At the DFT (r2SCAN) level, Y2Pt3PdSn2 [P3m1] shows a DOS within ~0.2 eV of EF of 0.419 states/eV per atom, a polycrystalline shear modulus in the Voigt-Reuss-Hill approximation of 53.81 GPa, a VRH Young's modulus of 142.4 GPa, an elastic stiffness coefficient c11 of 224.9 GPa, an elastic stiffness coefficient c12 of 116.9 GPa and an elastic stiffness coefficient c13 of 87.39 GPa.

According to DFT (r2SCAN), Fe6BSi2 [P-62m] (+3% biaxial strain in (0001), no Poisson relaxation) has a DOS within ~0.2 eV of EF of 0.454 states/eV per atom, a spin polarization around the Fermi energy of -62.93 %, a largest local spin magnetic moment μ_spin of 2.554 Bohr magnetons, a ΔE vs. the undeformed cell of 27.99 meV/atom and a direction-averaged in-plane stress σip (positive for tension) of 12.73 GPa.

At the DFT (PBEsol) level, TiPtAg2 [P21/m] (at the lattice parameters of TiPtCo2) shows a DOS within ~0.2 eV of EF of 0.565 states/eV per atom.

According to DFT (LDA), Nb3B4 [Immm] (+3% shear strain between [010] and [100]) has a DOS within ~0.2 eV of EF of 0.297 states/eV per atom.

According to r2SCAN+D3(BJ), TlBiS [C2/m] has a DOS within ~0.2 eV of EF of 0.351 states/eV per atom.

According to rev-vdW-DF2, Mn3Co4Pd [P-4m2] has a DOS within ~0.2 eV of EF of 1.929 states/eV per atom, a spin polarization around the Fermi energy of 7.68 % and a largest local spin magnetic moment μ_spin of 3.379 Bohr magnetons.

According to TPSS, Rh2Pd3 [R-3m] ([1-100] axis strained by +1.6%, remaining dimensions unchanged) has a DOS within ~0.2 eV of EF of 1.763 states/eV per atom.

At the BEEF-vdW level, RhSn [Pm-3m] shows a DOS within ~0.2 eV of EF of 0.924 states/eV per atom, an average electron speed at the Fermi level of 4.071 10⁵ m/s and an energy difference ΔE with respect to the P213 phase of 123.0 meV/atom.

At the PBEsol+SOC level, Mn2HgC [R-3m] shows a DOS within ~0.2 eV of EF of 0.535 states/eV per atom, a largest local spin magnetic moment μ_spin of 2.414 Bohr magnetons and a maximum magnitude of the site-projected orbital moment of 0.020 Bohr magnetons.

According to WC, AgRuNi2C [P4/mmm] has a DOS within ~0.2 eV of EF of 1.129 states/eV per atom.

At the DFT (PBEsol) level, γ′-tetracobalt nitride (+2.25% isotropic strain within the (001) plane) shows a DOS within ~0.2 eV of EF of 1.336 states/eV per atom, a spin polarization around the Fermi energy of -79.91 %, a largest local spin magnetic moment μ_spin of 1.932 Bohr magnetons, a ΔE vs. the undeformed cell of 14.28 meV/atom and a direction-averaged in-plane stress σip (positive for tension) of 10.37 GPa. Experiment gives Co4N (Pm-3m) an ordered moment of 1.48 μB (film, for Co, 300 K, XMCD).

According to HSE06+D3(BJ), SnSeTe [Immm] (under 4.5 GPa pressure) has a DOS within ~0.2 eV of EF of 0.086 states/eV per atom.

According to optB86b-vdW, Sc2Sn3 [Immm] has a DOS within ~0.2 eV of EF of 0.610 states/eV per atom.

According to DFT (LDA), Cd3SnTe4 [Pm-3m] has a DOS within ~0.2 eV of EF of 0.209 states/eV per atom.

According to DFT (PBEsol), HfRhCoGa [F-43m] (+3.6% shear strain between [110] and [001]) has a DOS within ~0.2 eV of EF of 0.524 states/eV per atom, an average electron speed at the Fermi level of 3.459 10⁵ m/s, a spin polarization around the Fermi energy of 27.34 %, a largest local spin magnetic moment μ_spin of 0.702 Bohr magnetons, a ΔE vs. the undeformed cell of 5.055 meV/atom and a shear stress σs of 3.167 GPa.

According to DFT (r2SCAN), Sc2FeGa4Sn2 [I4/mmm] (remark: doubtful) has a DOS within ~0.2 eV of EF of 0.239 states/eV per atom.

At the DFT (PBEsol) level, Nb2MoIr [P4/mmm] shows a DOS within ~0.2 eV of EF of 0.732 states/eV per atom and an average electron speed at the Fermi level of 4.120 10⁵ m/s.

At the BEEF-vdW level, Hf6IrCo [I4/mmm] shows a DOS within ~0.2 eV of EF of 0.956 states/eV per atom, a spin polarization around the Fermi energy of -8.90 % and a largest local spin magnetic moment μ_spin of 1.063 Bohr magnetons.

According to hybrid DFT (HSE06), YTeSe2O [P4/nmm] (at the lattice parameters of LaTeSe2O) has a DOS within ~0.2 eV of EF of 0.122 states/eV per atom.

At the r2SCAN-L level, lanthanum diselenide [P4/nmm] (remark: doubtful: the cell isn't fully relaxed) shows a DOS within ~0.2 eV of EF of 0.170 states/eV per atom.

At the DFT (PBEsol) level, Ba2ZnGa [Imm2] (remark: doubtful) shows a DOS within ~0.2 eV of EF of 0.716 states/eV per atom.

According to mBEEF, MnPd2PtNi4 [P4/mmm] has a DOS within ~0.2 eV of EF of 0.884 states/eV per atom, a spin polarization around the Fermi energy of -62.29 % and a largest local spin magnetic moment μ_spin of 3.920 Bohr magnetons.

At the DFT (PBEsol) level, UCuAs2 [P4/nmm] (+0.5% biaxial strain in the (001) plane) shows a DOS within ~0.2 eV of EF of 1.659 states/eV per atom, a spin polarization around the Fermi energy of 80.92 %, a ΔE vs. the undeformed cell of 0.384 meV/atom and a direction-averaged in-plane stress σip (positive for tension) of 0.797 GPa.

At the DFT (PBEsol) level, Ta6C [P-31m] shows a DOS within ~0.2 eV of EF of 0.831 states/eV per atom.